Calculated properties

Within r²SCAN+rVV10, CuRbAsSe3 [P21/m, monoclinic] is found to have an average volume per atom of 25.9 Å³/atom.
Mg3CaSr2 [P4/mmm, tetragonal] was studied in DFT-r2SCAN, where its average volume per atom equals 35.1 Å³/atom.
Within DFT-r2SCAN, Na8P8O24·6H2O [P-1, triclinic] is found to have an average volume per atom of 12.0 Å³/atom.
Within r²SCAN+rVV10, SnICl [Pnma, orthorhombic] is found to have an average volume per atom of 31.6 Å³/atom.
CaNi3As2 [C2/m] was studied in DFT-r2SCAN, where its average volume per atom equals 14.8 Å³/atom.
Zr2MnNa2S6 [C2/m, monoclinic] was studied in DFT-r2SCAN, where its average volume per atom equals 21.9 Å³/atom.
Within DFT-r2SCAN, ScBa2HO3 [P4/nmm, tetragonal] is found to have an average volume per atom of 17.1 Å³/atom.
PuPbCl6 [R-3, rhombohedral] was studied in r²SCAN+rVV10, where its average volume per atom equals 29.5 Å³/atom.
defect chalcopyrite zinc aluminum telluride was studied in r²SCAN+rVV10, where its average volume per atom equals 30.4 Å³/atom.
Within r²SCAN+rVV10, VTe4 [P4/nbm, tetragonal] is found to have an average volume per atom of 28.4 Å³/atom.
AgBaLiS2 [Cmme, orthorhombic] was studied in DFT-r2SCAN, where its average volume per atom equals 22.6 Å³/atom.
ordered K0.75Na0.25H [Cmmm, orthorhombic] was studied in DFT-r2SCAN, where its average volume per atom equals 20.4 Å³/atom.
MgPt4ZnGa2 [R-3m] was studied in DFT-r2SCAN, where its average volume per atom equals 14.8 Å³/atom.
Within DFT-r2SCAN, GaTlNa2F6 [R3, rhombohedral] is found to have an average volume per atom of 14.8 Å³/atom.
scandium oxide [R-3c, rhombohedral] was studied in DFT-r2SCAN, where its average volume per atom equals 11.7 Å³/atom. In experiments on Sc2O3 (Ia-3), the volume is 11.92 Å³/atom (diffraction).
RhCa3Sr [Pm-3m, cubic] was studied in DFT-r2SCAN, where its average volume per atom equals 36.0 Å³/atom.
Within DFT-r2SCAN, Co2Mn2V2GeSi [P-4m2, tetragonal] is found to have an average volume per atom of 11.4 Å³/atom.
Within r²SCAN+rVV10, ErNd2Cs3S6 [C2/m, monoclinic] is found to have an average volume per atom of 29.9 Å³/atom.
Al2Fe6B [P-62m, hexagonal] was studied in DFT-r2SCAN, where its average volume per atom equals 11.5 Å³/atom.
Within DFT-r2SCAN, Zn3AuAg4 [Pmm2, orthorhombic] is found to have an average volume per atom of 16.2 Å³/atom.
Within r²SCAN+rVV10, SrLa2P [R-3m] is found to have an average volume per atom of 39.5 Å³/atom.
Within r²SCAN+rVV10, C13H14ClN3O3Pt [P-1, triclinic] is found to have an average volume per atom of 9.7 Å³/atom.
Within DFT-r2SCAN, Rh4MgSc5 [P4/mmm, tetragonal] is found to have an average volume per atom of 17.9 Å³/atom.
Within DFT-r2SCAN, PdCaP2O7 [Imma, orthorhombic] is found to have an average volume per atom of 12.6 Å³/atom.
AuAgScCa [F-43m, cubic] was studied in DFT-r2SCAN, where its average volume per atom equals 21.4 Å³/atom.
Al4MnCa [Pmma, orthorhombic] was studied in DFT-r2SCAN, where its average volume per atom equals 18.3 Å³/atom.
Al4La [I4/mmm, tetragonal] was studied in DFT-r2SCAN, where its average volume per atom equals 21.2 Å³/atom.
In6Ba5 [P-6m2, hexagonal] was studied in DFT-r2SCAN, where its average volume per atom equals 37.1 Å³/atom.
Within r²SCAN+rVV10, Pa2Se4I [Ima2, orthorhombic] is found to have an average volume per atom of 29.4 Å³/atom.
Within r²SCAN+rVV10, RbK2As [Fm-3m] is found to have an average volume per atom of 32.8 Å³/atom.
Within r²SCAN+U+rVV10, RbTlNiBr6 [P312] is found to have an average volume per atom of 34.1 Å³/atom.
antifluorite potassium hexachloropalladate(IV) was studied in DFT-r2SCAN, where its average volume per atom equals 25.8 Å³/atom. Experiment gives K2PdCl6 (Fm-3m) a volume of 24.86 Å³/atom (diffraction).